DFT results

Within r²SCAN+U, FeVO4 in Pnc2 is found to have a field gradient Vzz (Fe) of -2.31 ×10²¹ V/m², a field gradient's asymmetry (Fe) of 0.11, a field gradient Vzz (V) of -6.29 ×10²¹ V/m², a field gradient's asymmetry (V) of 0.91, a quadrupole coupling size (V) of 7.90 MHz and a highest NQR line (V) of 1.54 MHz.
Within DFT (r2SCAN), LaVGe in P4/nmm, tetragonal is found to have an electrons per atom (filled shells, Ge 4s) of 1.4, a band centre from the Fermi level (filled shells, Ge 4s) of -8.41 eV, an electrons per atom (filled shells, Ge 4p) of 3.1 and a band centre from the Fermi level (filled shells, Ge 4p) of -2.30 eV.
Nb2V3Pt in P63/mmc, hexagonal was studied in DFT (r2SCAN), where its quadrupole coupling size (V) equals 3.11 MHz and its highest NQR line (V) equals 0.654 MHz.
CsRbMgPb in Ama2, orthorhombic was studied in DFT (r2SCAN), where its energy of formation equals -0.23 eV per atom.
Within DFT (r2SCAN), Nb2Ru3Si2 in R3m is found to have a mean electron mass of 0.30 electron masses.
Within DFT (r2SCAN), Ca3In2N4 in C2/c is found to have a distance to the next valence band of 0.18 eV.
HoPdGe in Pmmn was studied in DFT (r2SCAN), where its electrons per atom (filled shells, Ge 4p) equals 3.1 and its band centre from the Fermi level (filled shells, Ge 4p) equals -3.02 eV.
Within DFT (r2SCAN), Ag6InAl in P4/mmm is found to have a states at the Fermi level per eV per atom of its element (Ag 4d) of 0.047, a states at the Fermi level per eV per atom of its element (In 5s) of 0.089, a states at the Fermi level per eV per atom of its element (In 5p) of 0.54 and a states at the Fermi level per eV per atom of its element (Al 3p) of 0.55.
Cs2Ac2US6 in C2/m, monoclinic was studied in r²SCAN+rVV10 shifted to the HSE06 gap, where its onset of direct absorption at 1 per μm equals 2.98 eV, its calculated onset above band gap equals 0.20 eV, its onset of direct absorption at 10 per μm equals 4.43 eV, its direct absorption at 589 nm equals 0.00 per μm and its efficiency of an ideal solar cell 0.5 μm thick by direct absorption equals 3.0 %.
Within DFT (r2SCAN), Ti2RhAl in I4/mmm is found to have a colour CIELAB (L*) of 76, a colour CIELAB (a*) of 0.00, a colour CIELAB (b*) of -1 and a colour CIELAB (C*) of 1.
Within r²SCAN+U+rVV10 shifted to the HSE06 gap, SnV2Cl6 in C2/m is found to have a refractive index at long wavelengths of 1.98, an electronic permittivity of 3.93, a refractive index at 589 nm of 2.05, a birefringence at long wavelengths of 0.124, a birefringence at 589 nm of 0.135 and a Abbe number of 19.
Experimentally, SrTaO2N (alloy, I4/mcm) has a band gap of 2.11 eV. strontium tantalum oxynitride in Cc, monoclinic was studied in hybrid DFT (HSE06), where its calculated band gap equals 2.32 eV.
Ca2CdSnCl8 in P2/m was studied in hybrid DFT (HSE06), where its calculated least direct gap equals 4.44 eV, its calculated band gap with spin-orbit coupling equals 4.16 eV and its calculated least direct gap with spin-orbit coupling equals 4.37 eV.
Within DFT (r2SCAN), Ce5Th3N8 in R-3m, rhombohedral is found to have a sizes of spin moments (with spin-orbit coupling, Ce) of 0.73 μB and a net spin moment (with spin-orbit coupling) of 4.84 μB per formula unit.
Cu(HSO4)2 in P21/c was studied in DFT (r2SCAN), where its electron mass (at 3° from a) equals 11 m_e.
Within DFT (r2SCAN), HfNiZn in P-62m is found to have a states at the Fermi level of 0.63 per eV per atom.
Ba4PtAg2 in C2/m, monoclinic was studied in DFT (r2SCAN), where its absorption of a small sphere in water (400 to 700 nm) equals 38 μm²/μm³ and its absorption of a small sphere in water (700 to 1350 nm) equals 8.8 μm²/μm³.
Within DFT (r2SCAN), LaIn3S6 in P21/m is found to have a distance to the next valence band of 0.32 eV.
NiPd2 in Immm, orthorhombic was studied in DFT (r2SCAN), where its mean Bader basin volume (Ni) equals 11.0 Å³ and its mean Bader basin volume (Pd) equals 15.0 Å³.
Within DFT (r2SCAN), CuAl2S4 in Fd-3m, cubic is found to have a volume of 17.3 Å³ per atom.
Within r²SCAN+rVV10, C4H9N9O5 in P-1 is found to have an elastic constant (C24) of 0.7 GPa, an elastic constant (C25) of 0.9 GPa, an elastic constant (C26) of 2.1 GPa, an elastic constant (C34) of 10.5 GPa, an elastic constant (C35) of 5.9 GPa and an elastic constant (C36) of 8.8 GPa.
PbFe2(SeO3)4 in P1, triclinic was studied in r²SCAN+U, where its electron mass (at 13° from [110]) equals 14 m_e and its electron mass (at 8° from c) equals 42 m_e.
Within hybrid DFT (HSE06), SrMgSn in P63mc, hexagonal is found to have a calculated band gap of 0.00 eV.
SrAgCl4 in Pmmn, orthorhombic was studied in r²SCAN+rVV10, where its colour CIELAB (L*) equals 50, its colour CIELAB (a*) equals 9, its colour CIELAB (b*) equals 33 and its colour CIELAB (C*) equals 34.
Within r²SCAN+U, Rb3CaCu2F9 in C2, monoclinic is found to have a volume of 15.1 Å³ per atom.
Within DFT (r2SCAN), SrMgZn3 in P42/mmc, tetragonal (remark: metallic, and in good metals electrons carry most of the heat) is found to have a bulk over shear modulus of 2.54, a longitudinal sound speed of 3.89 km/s, a transverse sound speed of 1.98 km/s, a mean sound speed of 2.21 km/s, a Debye temperature of 236 K and a minimum lattice thermal conductivity of 0.56 W/(m K).
Within DFT (r2SCAN), ordered LaGa3.5Al0.5 in P-4m2, tetragonal is found to have a volume of 20.4 Å³ per atom.
Sr4Pt3Zn in Pmm2 was studied in DFT (r2SCAN), where its field gradient Vzz (Zn) equals -6.38 ×10²¹ V/m², its field gradient's asymmetry (Zn) equals 0.96, its quadrupole coupling size (Zn) equals 18.8 MHz and its highest NQR line (Zn) equals 5.01 MHz.
In the lab, KYGeS4 (P21) shows a band gap of 3.15 eV. Within r²SCAN + spin-orbit coupling, KYGeS4 in P21, monoclinic is found to have a r2SCAN gap with the coupling of 2.81 eV.
Within DFT (r2SCAN), NbW2 in P-3m1, trigonal is found to have a states at the Fermi level per eV per atom of its element (Nb 4d) of 0.37 and a states at the Fermi level per eV per atom of its element (W 5d) of 0.29.
Within DFT (r2SCAN), K2CdBe2S4 in C2/m is found to have a field gradient Vzz (Be) of -0.25 ×10²¹ V/m², a field gradient's asymmetry (Be) of 0.09, a quadrupole coupling size (Be) of 0.325 MHz and a highest NQR line (Be) of 0.162 MHz.
Within DFT (r2SCAN), NiRh2Cu in I-4m2 is found to have an electrons per atom (filled shells, Ni 3d) of 8.8, a band centre from the Fermi level (filled shells, Ni 3d) of -1.82 eV, an electrons per atom (filled shells, Rh 4d) of 8.3, a band centre from the Fermi level (filled shells, Rh 4d) of -3.01 eV, an electrons per atom (filled shells, Cu 3d) of 9.7 and a band centre from the Fermi level (filled shells, Cu 3d) of -2.77 eV.